r2SCAN predicts that RhIrO<sub>4</sub> (Cmmm) has a lattice constant a of 6.338 Å, a b of 6.391 Å, a lattice parameter c of 3.137 Å, a crystallographic density D<sub>x</sub> of 9.386 g/cm³, a mean nearest-neighbor separation of 1.957 Å and a minimum distance from O to its nearest neighbors of 1.938 Å. PBE gives ordered Zr<sub>0.5</sub>Ti<sub>0.5</sub>Ge (R-3m) (ε_[0001] = +0.8%, uniaxial) (remark: doubtful) an average Fermi velocity of 3.688 10⁵ m/s. r2SCAN gives Ti<sub>5</sub>SiN<sub>8</sub> (F-43m) (-1% (001) biaxial strain) a crystallographic density D<sub>x</sub> of 4.372 g/cm³, a mean nearest-neighbor separation of 1.899 Å, a minimum distance from Ti to its nearest neighbors of 1.916 Å, a maximum first-shell bond length around titanium of 2.107 Å and a lattice strain Δd/d<sub>0</sub> of the (001) planes of 0.901 %. MS2 predicts that B2 RuTa has an average volume per atom of 16 Å³/atom. When RuTa (Pm-3m) is measured, the volume is 16.19 Å³/atom (diffraction).